DFT-LDA gives LiVPO5 (Pnma) a net magnetic moment of 0.12 μB per atom. HSE12+SOC predicts that tetragonal PtAlIn (#129) has a computed band gap of 0.00 eV. r²SCAN-L predicts that orthorhombic Bi5As4Te (#71) (remark: doubtful: it includes the strain energy of another functional's geometry) has a formation energy of 0.00 eV per atom. Experimentally, unstrained Ta3N5 (Cmcm) has a volume of 12.73 Å³/atom (diffraction). GGA-PBEsol predicts that Ta3N5 (Cmcm) (+1.5% uniaxial strain along [001]) has a volume of 12.8 Å³ per atom. r²SCAN predicts that tetragonal Sr2Ca2Bi2Se (#139) has a formation energy of -1.38 eV per atom. DFT-LDA gives tetragonal Ti3Ga (#139) a density of states within about 0.2 eV of the Fermi level of 0.952 states/eV per atom and a mean Fermi velocity of 2.553 10⁵ m/s. r²SCAN gives tetragonal Ba2Mg2As2O (#139) a density of 4.909 g/cm³, a mean distance to the nearest neighbour of 2.563 Å, a lattice constant a of 4.425 Å, a lattice constant c of 16.90 Å and a mean distance from the Mg site to its 2 nearest neighbours of 2.213 Å. WC gives tetragonal ordered ScW0.5Mo0.5 (#99) a formation energy of 0.04 eV per atom. GGA-PBEsol gives rhombohedral Au2AsSe (#166) a formation energy of 0.06 eV per atom. As measured, AgTlTe2 (phase not stated) has a band gap of 0.6 eV. TM gives tetragonal AgTlTe2 (#122) a computed band gap of 0.00 eV. PET-MAD-S 1.6 (machine-learned potential) gives tetragonal SrZrN2 (#122) a volume of 17.7 Å³ per atom. PBEsol+DMFT predicts that monoclinic PdV2AsTe (#11) has a largest lasting moment of a d shell in the paramagnet of 0.468 μB, a largest instantaneous moment of a d shell of 1.951 μB and a mass enhancement of the quasiparticles of 1.430.